Simulation summary

Li₂AgCl₃ (Immm) (+2.4% (100) biaxial strain) was studied in PBE, where its computed E_gap equals 2.7 eV. VSn₃S₇Se (P3m1) (ε_biax = +2% in the (0001) plane, all other strains zero) was studied in r2SCAN, where its computed E_gap equals 0.0 eV. ordered In₀.₂₅Sc₀.₅Al₀.₂₅N (P-4m2) (-0.75% (001) biaxial strain) was studied in PBEsol, where its computed E_gap equals 1.7 eV. ordered Hf₀.₂Zr₀.₄Ti₀.₄N (R-3m) (-0.8% (0001) biaxial strain) was studied in PBEsol, where its computed E_gap equals 0.0 eV. Within GW (G0W0@PBE), GaBP₂ (P-4m2) is found to have a computed E_gap of 1.1 eV. Within PW91, HgSnSTe (R3m) is found to have a computed E_gap of 0.0 eV. ordered Al₀.₅In₀.₅As (P-3m1) was studied in optB88-vdW, where its computed E_gap equals 0.0 eV. Within HSE06@PBE, ordered In₀.₅Al₀.₅N (I-42d) is found to have a computed E_gap of 2.4 eV. Measurements on In0.5Al0.5N (alloy, wurtzite, P63mc) find an optical gap of 2.56 eV (film, sputtered on sapphire, degenerate n-type 10^20-10^21 cm-3, Burstein-Moss shifted). Within SCAN, ordered Hf₀.₅Zr₀.₅TaSi₂ (Pmm2) is found to have a computed E_gap of 0.0 eV. Ba₂LaSbO₆ (R-3) (strained +0.75% in shear between [1-100] and [11-20]) was studied in HSE06@PBE (remark: doubtful: the k-points may have missed a band edge, or a crossing of bands), where its computed E_gap equals 5.9 eV. YSbGa₄Al₂N₈ (I-4m2) was studied in revPBE, where its computed E_gap equals 0.0 eV. Within LDA, InGaN2 (P-4m2) is found to have a computed E_gap of 0.5 eV. As measured, In0.5Ga0.5N (alloy, wurtzite, P63mc) has a band gap of 1.75 eV (film, 295 K, optical absorption). A sheet of CuI (-3% uniaxial strain in its plane, at right angles to a shortest lattice vector) was studied in HSEsol, where its computed E_gap equals 3.3 eV. β-cesium chloride (P = 1 GPa) was studied in LAK, where its computed E_gap equals 5.4 eV. In the lab, CsCl (Pm-3m) at ambient pressure shows a band gap of 8.1 eV. Within MS2, Ta₃Co₃Ge₂Si (P-6) is found to have a computed E_gap of 0.0 eV. Within PBEsol, Co₄ZnGe₃ (R3) is found to have a computed E_gap of 0.0 eV. Within PBEsol, Zr₃P₂S₃ (P-62m) (-1% uniaxial deformation along [0001]) is found to have a computed E_gap of 0.0 eV. bridgmanite (magnesium metasilicate) (Pnma) (+1.5% uniaxial deformation along [100]) was studied in PBEsol, where its computed E_gap equals 5.6 eV. In the lab, unstrained MgSiO3 (enstatite, Pbca) shows a band gap of 8.8 eV (300 K, normal-incidence specular reflectance). ZrGe3O8 (C222) was studied in SCAN, where its computed E_gap equals 3.1 eV. NbMoSe₄ (P-6m2) (+0.75% (0001) biaxial strain) was studied in rev-vdW-DF2, where its computed E_gap equals 0.0 eV. ordered Al₀.₂₅Ga₀.₇₅Te₀.₃₇₅Se₀.₃₇₅S₀.₂₅ (Pm) (P = 4.5 GPa) was studied in HSE06@PBE, where its computed E_gap equals 1.1 eV. spinel germanium nitride was studied in HSE06, where its computed E_gap equals 3.2 eV. gallium nitride was studied in GW (G0W0@PBE), where its computed E_gap equals 2.8 eV. Experimentally, it has a band gap of 3.44 eV (direct). Within PBEsol0, ordered Ge₀.₃Si₀.₇ (Imm2) (P = 4 GPa) is found to have a computed E_gap of 1.5 eV. Experimentally, Ge0.3Si0.7 (alloy, amorphous) has an optical gap of 1.5 eV (film, hydrogenated (a-Si1-xGex:H)). A sheet of GeBiSbTe₄ (isotropic in-plane strain of +2%) was studied in WC, where its computed E_gap equals 0.2 eV. SnSi3O8 (P2/m) (-0.75% uniaxial strain along [001]) was studied in HSE06@PBE, where its computed E_gap equals 5.0 eV. Within PBE, AgW₂O₆ (Fm-3m) is found to have a computed E_gap of 0.0 eV. Within LDA, ordered Cd₀.₅Hg₀.₅Se₀.₂₅Te₀.₇₅ (Cm) (strained +1.12% in shear between [100] and [010]) is found to have a computed E_gap of 0.0 eV. cubic diamond (carbon) was studied in r2SCAN, where its computed E_gap equals 4.3 eV. In experiments on C (Fd-3m), the band gap is 5.5 eV (diamond, 300 K). tungsten disulfide (P6₃/mmc) (+3.6% (0001) biaxial strain) was studied in PBEsol0, where its computed E_gap equals 1.7 eV. Experimentally, unstrained WS2 (P63/mmc) has a band gap of 1.4 eV (indirect, bulk). Nb4AsP3 (Cc) (Cc order with 38% unlike pairs) was studied in HSE03 (remark: doubtful: the step to a band edge, which was taken from another method's bands, may not hold here), where its computed E_gap equals 0.0 eV. Within PBE, ordered Cd₀.₄Hg₀.₂Zn₀.₄S (Cm) is found to have a computed E_gap of 0.9 eV.